DFT results

compound	symmetry	case	method	result	lab value
InAl₄SbP₄	Cm, monoclinic	-	r²SCAN	D_calc 3.370 g/cm^3; average nearest-neighbor distance ⟨dNN⟩ 2.413 Å; unit-cell edge length a 13.36 Å; unit cell dimension b 4.026 Å; lattice constant c 9.851 Å; β angle of the conventional unit cell 119.4 degrees	-
gittinsite (CaZrSi₂O₇)	-	-	r²SCAN	D_calc 3.638 g/cm^3; average nearest-neighbor distance ⟨dNN⟩ 1.725 Å; unit-cell edge length a 6.855 Å; unit cell dimension b 8.678 Å; lattice constant c 4.690 Å; β angle of the conventional unit cell 101.5 degrees	density 3.63 g/cm³ (gittinsite), a = 6.852 Å (single crystal, single-crystal X-ray diffraction, on the paper's own axes)
A15 V3Au	Pm-3n	-	r²SCAN	D_calc 10.25 g/cm^3; average nearest-neighbor distance ⟨dNN⟩ 2.491 Å; unit-cell edge length a 4.840 Å; average distance from the Au site to its 12 nearest neighbors 2.706 Å	a = 4.883 Å (A15)
CdSnGe₂P₄	I4̄, tetragonal	-	r²SCAN	D_calc 4.509 g/cm^3; average nearest-neighbor distance ⟨dNN⟩ 2.428 Å; unit-cell edge length a 6.127 Å; lattice constant c 9.815 Å; average distance from the Sn site to its 4 nearest neighbors 2.621 Å	-
gallium aluminum arsenide (GaAl₅As₆)	P4̄m2, tetragonal	-	r²SCAN	D_calc 3.962 g/cm^3; average nearest-neighbor distance ⟨dNN⟩ 2.457 Å; unit-cell edge length a 4.014 Å; lattice constant c 17.01 Å; average distance from the As site to its 4 nearest neighbors 2.457 Å	-
ordered Ba₀.₅Sr₀.₅	Pm3̄m, cubic	-	r²SCAN	D_calc 3.067 g/cm^3; average nearest-neighbor distance ⟨dNN⟩ 4.293 Å; unit-cell edge length a 4.957 Å; average distance from the Sr site to its 8 nearest neighbors 4.293 Å	-
hafnium copper silicide (HfCu₂Si₂)	I4/mmm, tetragonal	-	r²SCAN	D_calc 8.569 g/cm^3; average nearest-neighbor distance ⟨dNN⟩ 2.409 Å; unit-cell edge length a 3.709 Å; lattice constant c 10.19 Å; average distance from the Cu site to its 4 nearest neighbors 2.334 Å	-
Ir₃CuAl₄ intermetallic	P4/mmm, tetragonal	-	r²SCAN	D_calc 11.69 g/cm^3; average nearest-neighbor distance ⟨dNN⟩ 2.580 Å; unit-cell edge length a 2.971 Å; lattice constant c 12.04 Å; average distance from the Ir site to its 8 nearest neighbors 2.593 Å	-
Y₂SeO₅	Aem2, orthorhombic	-	r2SCAN+D3(BJ)	D_calc 4.911 g/cm^3; average nearest-neighbor distance ⟨dNN⟩ 1.916 Å; unit-cell edge length a 10.67 Å; unit cell dimension b 15.87 Å; lattice constant c 5.380 Å; Y-site bond distance averaged over the first neighbor shell 2.177 Å	-
ZnGeP₂	Pna2₁, orthorhombic	-	r²SCAN	D_calc 4.169 g/cm^3; average nearest-neighbor distance ⟨dNN⟩ 2.330 Å; unit-cell edge length a 6.588 Å; unit cell dimension b 7.670 Å; lattice constant c 6.305 Å; average distance from the P site to its 4 nearest neighbors 2.348 Å	ZnGeP2 (chalcopyrite, I-42d): density 4.17 g/cm³
SrCaLi₂Sn₂ intermetallic	P3̄m1, trigonal	-	PBEsol	D_calc 4.019 g/cm^3; average nearest-neighbor distance ⟨dNN⟩ 3.009 Å; unit-cell edge length a 4.895 Å; lattice constant c 7.545 Å; Li-site bond distance averaged over the first neighbor shell 2.971 Å	-
LaYO3	P3m1	3 + 3 superlattice	r²SCAN	D_calc 6.112 g/cm^3; average nearest-neighbor distance ⟨dNN⟩ 2.348 Å; unit-cell edge length a 3.804 Å; lattice constant c 17.94 Å; average distance d_avg from La to the 7 nearest atoms 2.503 Å; average distance d_avg from Y to the 7 nearest atoms 2.410 Å	-
HfPt₂Se₅Te	Cm, monoclinic	-	r2SCAN+D3(BJ)	D_calc 8.323 g/cm^3; average nearest-neighbor distance ⟨dNN⟩ 2.542 Å; unit-cell edge length a 6.372 Å; unit cell dimension b 11.07 Å; lattice constant c 6.491 Å; β angle of the conventional unit cell 108.0 degrees	-
calcium tin telluride (CaSn₂Te₃)	P3̄m1, trigonal	-	r²SCAN	D_calc 5.565 g/cm^3; average nearest-neighbor distance ⟨dNN⟩ 3.196 Å; unit-cell edge length a 4.520 Å; lattice constant c 11.13 Å; average distance from the Ca site to its 6 nearest neighbors 3.202 Å	-
zinc zirconium oxide (Zn₂ZrO₄)	Fd3̄m, cubic	-	r²SCAN	D_calc 5.795 g/cm^3; average nearest-neighbor distance ⟨dNN⟩ 2.019 Å; unit-cell edge length a 8.687 Å; average distance from the Zr site to its 4 nearest neighbors 1.980 Å	-
lanthanum hafnium oxide (La₂Hf₂O₇)	C2/m, monoclinic	-	r²SCAN	D_calc 6.244 g/cm^3; average nearest-neighbor distance ⟨dNN⟩ 2.045 Å; unit-cell edge length a 7.123 Å; unit cell dimension b 10.09 Å; lattice constant c 5.624 Å; β angle of the conventional unit cell 100.8 degrees	La2Hf2O7 (pyrochlore, Fd-3m): density 7.84 g/cm³
MoReSi	P-62m	-	r²SCAN	D_calc 12.20 g/cm^3; average nearest-neighbor distance ⟨dNN⟩ 2.560 Å; unit-cell edge length a 7.063 Å; lattice constant c 2.933 Å; average distance from the Mo site to its 11 nearest neighbors 2.739 Å	-
Ir₂PtZn₄ intermetallic	Cmmm, orthorhombic	-	r²SCAN	D_calc 13.30 g/cm^3; average nearest-neighbor distance ⟨dNN⟩ 2.568 Å; unit-cell edge length a 5.875 Å; unit cell dimension b 8.458 Å; lattice constant c 4.225 Å; average distance from the Pt site to its 12 nearest neighbors 2.720 Å	-
YNbO4	I41/amd	-	HSE06	D_calc 4.694 g/cm^3; average nearest-neighbor distance ⟨dNN⟩ 1.907 Å; unit-cell edge length a 7.233 Å; lattice constant c 6.649 Å; d_min(Nb–any atom) 1.832 Å	YNbO4 (β-fergusonite, C2/c): density 5.57 g/cm³ (calculated from cell)
SrYAl₃Ga intermetallic	R3m, rhombohedral	-	r²SCAN	D_calc 4.243 g/cm^3; average nearest-neighbor distance ⟨dNN⟩ 2.976 Å; unit-cell edge length a 5.635 Å; lattice constant c 13.97 Å; average distance d_avg from Al to the 6 nearest atoms 2.825 Å; average distance d_avg from Ga to the 6 nearest atoms 2.840 Å	-
Sr3GaPO3	P63/mmc	-	r²SCAN	D_calc 3.866 g/cm^3; average nearest-neighbor distance ⟨dNN⟩ 2.225 Å; unit-cell edge length a 5.754 Å; lattice constant c 12.33 Å; average distance from the Ga site to its 3 nearest neighbors 1.746 Å	-
Rh₂As₂SeS	Pm, monoclinic	-	r²SCAN	D_calc 7.351 g/cm^3; average nearest-neighbor distance ⟨dNN⟩ 2.393 Å; average distance d_avg from S to the 4 nearest atoms 2.429 Å; average distance d_avg from Se to the 4 nearest atoms 2.472 Å	-
YAlF6	Fm-3m	-3% biaxial strain in the (001) plane	r²SCAN	D_calc 3.211 g/cm^3; average nearest-neighbor distance ⟨dNN⟩ 1.813 Å; min. Al–1NN distance 1.753 Å; longest center-to-vertex distance in the Al coordination polyhedron 1.819 Å; perpendicular strain ε⊥ along the (001) normal 0.590 %	-
Ag₂Au intermetallic	Immm, orthorhombic	-	r²SCAN	D_calc 13.17 g/cm^3; average nearest-neighbor distance ⟨dNN⟩ 2.898 Å; unit-cell edge length a 2.898 Å; unit cell dimension b 4.130 Å; lattice constant c 8.695 Å; average distance from the Ag site to its 12 nearest neighbors 2.905 Å	-
Al₂STe₂	Imm2, orthorhombic	-	r²SCAN	D_calc 3.822 g/cm^3; average Al nearest-neighbor distance 2.199 Å	-
indium aluminum phosphide (InAl₂P₃)	I4̄m2, tetragonal	-	r²SCAN	D_calc 3.280 g/cm^3; average nearest-neighbor distance ⟨dNN⟩ 2.404 Å; unit-cell edge length a 3.966 Å; lattice constant c 16.85 Å; average distance from the P site to its 4 nearest neighbors 2.431 Å	-
TiMo3	Immm	-	r²SCAN	D_calc 8.924 g/cm^3; average nearest-neighbor distance ⟨dNN⟩ 2.696 Å; unit-cell edge length a 3.159 Å; unit cell dimension b 4.415 Å; lattice constant c 8.958 Å; Mo-site bond distance averaged over the first neighbor shell 2.863 Å	-
W₃Al₅ intermetallic	Pmmm, orthorhombic	-	r²SCAN	D_calc 9.474 g/cm^3; average nearest-neighbor distance ⟨dNN⟩ 2.667 Å; unit-cell edge length a 3.507 Å; unit cell dimension b 4.222 Å; lattice constant c 8.127 Å; average distance from the W site to its 12 nearest neighbors 2.790 Å	-
lead cadmium telluride (Pb₇CdTe₈)	Pmmm, orthorhombic	-	HSE06	D_calc 7.937 g/cm^3; average nearest-neighbor distance ⟨dNN⟩ 3.196 Å; unit-cell edge length a 4.558 Å; unit cell dimension b 6.501 Å; lattice constant c 18.24 Å; average distance from the Cd site to its 6 nearest neighbors 3.131 Å	-
sodium titanium fluoride (Na₃TiF₇)	R3m, rhombohedral	-	PBEsol	D_calc 2.912 g/cm^3; average nearest-neighbor distance ⟨dNN⟩ 2.017 Å; unit-cell edge length a 7.240 Å; lattice constant c 9.413 Å; average distance d_avg from Na to the 9 nearest atoms 2.634 Å	-
ZnMg3	P-6m2	-	r²SCAN	D_calc 2.824 g/cm^3; average nearest-neighbor distance ⟨dNN⟩ 2.910 Å; unit-cell edge length a 3.131 Å; lattice constant c 9.577 Å; average distance from the Mg site to its 12 nearest neighbors 3.095 Å	ZnMg3 (amorphous): density 2.65 g/cm³ (metallic glass)
scandium lithium sulfide (ScLiS₂)	P3m1, trigonal	-	r²SCAN	D_calc 2.463 g/cm^3; average nearest-neighbor distance ⟨dNN⟩ 2.445 Å; unit-cell edge length a 3.733 Å; lattice constant c 6.479 Å; average distance from the Li site to its 4 nearest neighbors 2.453 Å	-